Formula  Symmetry  System  experiment  Functional  Remark  Result
ZnSnTe2  -  atomically thin sheet, biaxial in-plane strain ε = -1.5%  -  HSE06@PBE  -  theoretical direct band gap 1.889 eV
D022 titanium trialuminide  -  -  -  PBE  -  N(E) within ~0.2 eV of EF 0.440 states/eV per atom; mean Fermi speed 4.599 10⁵ m/s
cubic AlCo2Mo  Fm-3m  ε_[001] = -3%, uniaxial  -  LDA  -  N(E) within ~0.2 eV of EF 1.166 states/eV per atom; mean Fermi speed 2.065 10⁵ m/s; spin polarization around the Fermi energy -31.74 %; maximum local spin moment 0.692 μ_B; energy relative to the unstrained structure 0.691 meV atom⁻¹; uniaxial stress σ (positive in tension) -1.471 GPa
Mg3S2Se  P-3m1  -2% biaxial strain in the (11-20) plane  -  PET-MAD-S 1.6 (machine-learned potential)  -  volume per atom 18.1 Å^3/atom
Sb4S3Te3  P2/m  -  -  LDA  -  volume per atom 26.8 Å^3/atom
LiAg7  Fm-3m  -  -  GFN1-xTB (tight binding)  -  shear modulus (VRH average) 21.87 GPa; VRH Young's modulus 60.92 GPa; elastic constant C11 113.3 GPa; elastic constant C12 85.33 GPa; elastic constant C44 29.54 GPa; νH 0.393
trigonal Ti3Se4Te2  P-3m1  -  -  LDA  doubtful: it includes the strain energy of another functional's geometry  formation enthalpy -0.99 eV per atom
trigonal MoHfCN  P3m1  (0001) biaxial strain, ε = +3%  -  PET-OMat-S (machine-learned potential)  -  energy relative to the unstrained structure 29.26 meV atom⁻¹; average in-plane stress (tensile positive) 13.69 GPa
TiMoSi4  Amm2  -  -  LAK  doubtful: it includes the strain energy of another functional's geometry  formation enthalpy -0.19 eV per atom
trigonal ordered Ge0.5Si0.5C  P3m1  (0001) biaxial strain, ε = +2%  -  GFN1-xTB (tight binding)  -  volume per atom 12.2 Å^3/atom
trigonal TiHf2Ba3O9  P-3m1  -  -  PBEsol  -  lattice constant a 5.802 Å; lattice constant c 7.112 Å; ρ_calc 7.694 g/cm^3; average nearest-neighbour interatomic distance 2.196 Å
AlIn4GaTe3Se3  -  sheet, -1.5% biaxial strain in its plane  -  HSE06@PBE  -  theoretical Eg 2.48 eV
GeSi4C5  Imm2  -  -  r2SCAN  doubtful  electron band mass 0.29 mₑ
hcp cobalt  -  -  -  MEAM (force field)  without LO-TO splitting  top zone-centre optical mode 269 1/cm
tetragonal Sn2PbBaO6  P4/mmm  under an applied pressure of 10 GPa  -  PBEsol  -  electron band mass 0.26 mₑ
tetragonal CoMn5Sb9  P4/n  -  -  PBE  -  net spin moment 1.03 Bohr magnetons per atom
monoclinic NbTiCN  Cm  (001) biaxial strain, ε = +1.5%  -  r2SCAN  -  lattice constant a 13.70 Å; length of lattice vector b 3.129 Å; lattice constant c 6.143 Å; ρ_calc 6.499 g/cm^3; average nearest-neighbour interatomic distance 2.166 Å; shortest Ti–neighbor distance in the first coordination shell 2.126 Å
rock-salt InN  Fm-3m  at 6 GPa  InN (P63mc) at ambient pressure: volume = 15.39 Å³/atom (diffraction)  TPSS  -  volume per atom 12.5 Å^3/atom
Ti3Sn3N8  P-6  -  -  PBE  -  lowest zone-center optical phonon frequency (negative if imaginary) 61.35 1/cm; ε∞ (isotropic average) 6.978
monoclinic Zn5Sn3Se7Te  Pm  -  -  rev-vdW-DF2  -  ρ_calc 5.119 g/cm^3; average nearest-neighbour interatomic distance 2.508 Å; lattice constant a 9.148 Å; length of lattice vector b 4.023 Å; lattice constant c 12.06 Å; β (conventional cell) 95.11 °
wurtzite cadmium selenide  -  uniaxial strain ∥ [11-20]: +3%, transverse dimensions constant  -  MACE-MPA-0+D3(BJ) (machine-learned potential)  -  lowest zone-center optical phonon frequency (negative if imaginary) 32.47 1/cm
tetragonal Nb2SnSrO6  P4/mmm  -  -  LDA  -  formation enthalpy -2.78 eV per atom
tetragonal Co8Nb3Ti  P-4m2  -  -  PET-OMat-S (machine-learned potential)  -  volume per atom 12.5 Å^3/atom
fcc nickel  -  ferromagnetic (111) sheets with alternating magnetization  Ni (fcc, Fm-3m): density = 8.91 g/cm³ (298 K)  PBEsol  -  ρ_calc 9.435 g/cm^3; average nearest-neighbour interatomic distance 2.443 Å
trigonal ordered Na0.5Li0.5VO2  P-3m1  -  -  PBE  doubtful  static dielectric constant 14.2
trigonal ZnCdMgS3  P3m1  -  -  WC  -  formation enthalpy -0.96 eV per atom
orthorhombic MgAl2O4 (magnesium aluminate)  Imma  (010) biaxial strain, ε = -1.2%  -  PBE0@PBE  -  theoretical direct band gap 7.197 eV
Na2Ti3Cl8  R3m  -  volume = 22.04 Å³/atom (diffraction)  r2SCAN  -  volume per atom 21.4 Å^3/atom
orthorhombic TiPN3  Amm2  -  -  PET-MAD-S 1.6 (machine-learned potential)  -  formation enthalpy -1.02 eV per atom
HfPtS4  P2/m  -  -  r²SCAN+D3(BJ)  -  lattice constant a 5.782 Å; length of lattice vector b 3.594 Å; lattice constant c 5.946 Å; ρ_calc 6.747 g/cm^3; average nearest-neighbour interatomic distance 2.439 Å; β (conventional cell) 91.66 °
tetragonal NbP (niobium phosphide)  I4_1md  (001) biaxial strain, ε = -3%  -  PBE  -  volume per atom 15.5 Å^3/atom
tetragonal Cu3Ag3N2  P-4m2  ε_[110] = +1.5%, uniaxial  -  PBE  -  lattice constant a 4.101 Å; lattice constant c 8.148 Å; ρ_calc 6.574 g/cm^3; average nearest-neighbour interatomic distance 2.009 Å; shortest Cu–neighbor distance in the first coordination shell 1.897 Å; d_max from Cu to its first coordination shell 2.050 Å